Pt3SSe5 [P3m1]; r2SCAN+rVV10 (remark: doubtful: it includes the strain energy of another functional's geometry); energy of formation -0.4 eV/atom
B3 beryllium sulfide; PBEsol; mean electron mass 0.36 m_e
GeSi2 [C2/m], (001) plane strained biaxially by +3%, remaining dimensions unchanged; PBE+rVV10L; calculated band gap 0.3 eV
fluorite-type cobalt disilicide [Fm-3m]; r2SCAN (remark: without LO-TO splitting); top optical phonon 348 cm-1
ordered Mg0.25Zn0.75O [I-42m], -1.2% isotropic strain within the (001) plane; AM05; calculated band gap 1.4 eV; vs experiment: Mg0.25Zn0.75O (alloy, wurtzite, P63mc): band gap 3.8 eV (film, 300 K, optical absorption)
L12 Pd3Fe [Pm-3m], +1.2% biaxial strain in the (001) plane; PW91; density of states within about 0.2 eV of the Fermi level 0.727 states/eV per atom; mean Fermi velocity 3.330 10⁵ m/s; spin polarisation near the Fermi level -43.17 %; largest spin moment on one atom 3.372 μB; vs experiment: unstrained Pd3Fe (AuCu3 type, Pm-3m): ordered moment 2.73 μB (for Fe, literature value, atomic order possibly incomplete)
ordered Sn0.75Ge0.25O [Cm], +2% [001] uniaxial strain, lateral dimensions fixed; HSE06@PBE; calculated band gap 1.1 eV
lanthanum iron aluminum oxide (La2FeAlO6) [P4/mmm]; PET-OMat-S (machine-learned potential); volume 11 Å³/atom